DFT results

compound & space group & measured & theory & result \\
\hline
clinoenstatite (MgSiO3) & P21/c & formation enthalpy -3.21 eV/atom (298 K, Kubaschewski's thermochemical tables) & GGA-PBE & formation energy from the elements -2.80 eV atom⁻¹ \\
barium ruthenium titanium oxide (Ba2RuTiO6) & No. 123 & - & GGA-PBEsol & C33 329.2 GPa; C44 109.0 GPa \\